1. rutile-type SiO2: B1WC calculated energy gap 7.32 eV; vs expt.: optical gap = 8.75 eV (single crystal, 290 K, optical absorption threshold)